According to PBE0@PBE, InAlGa2O6 (R3) (+3% uniaxial strain along [1-100], other dimensions held) has a computed smallest direct gap of 4.480 eV.
According to HSE06@PBE, monoclinic Ga3AlO6 (Cm) (uniaxial [001] strain of +1%) has a computed smallest direct gap of 4.515 eV. In the lab, Al0.5Ga1.5O3 (alloy, monoclinic beta, C2/m) shows a band gap of 5.15 eV (film, XPS energy loss onset).
At the HSEsol level, rhombohedral BaSrTi2O6 (R3m) shows a computed smallest direct gap of 3.453 eV. Experimentally, BaSrTi2O6 (alloy, Pm-3m) has a smallest direct gap of 3.96 eV (film, optical transmittance).
According to DFT (PBEsol), AlGaB4N6 (Pm) has a computed smallest direct gap of 2.714 eV.
At the GFN1-xTB (tight binding) level, WMo3S8 (Imm2) (-1.5% biaxial strain in the (010) plane) (remark: doubtful: it relaxed to a cell whose proportions differ from the given one's by over 8%) shows a computed smallest direct gap of 1.437 eV.
At the PBEsol0 level, In3Ag5O4 (Cm) shows a computed smallest direct gap of 0.372 eV.
According to DFT (PBE), tetragonal Sr2HfPbO6 (P4/mmm) has a computed smallest direct gap of 1.408 eV.
At the GW (G0W0 from PBE) level, trigonal Ga2AlAs3 (P3m1) (uniaxial [11-20] strain of +1%) shows a computed smallest direct gap of 1.083 eV.
According to HSE06@PBE, SrAl2ZrO6 (P4/mmm) has a computed smallest direct gap of 4.325 eV.
At the HSEsol level, tetragonal CsLiZnF4 (P4/mmm) shows a computed smallest direct gap of 7.005 eV.
According to DFT (PBE), orthorhombic GaAl2As3 (Imm2) has a computed smallest direct gap of 1.459 eV.
According to GW (G0W0 from PBE), SnO2 (Fd-3m) has a computed smallest direct gap of 4.019 eV. In the lab, SnO2 (P42/mnm) shows a band gap of 3.6 eV (n-type).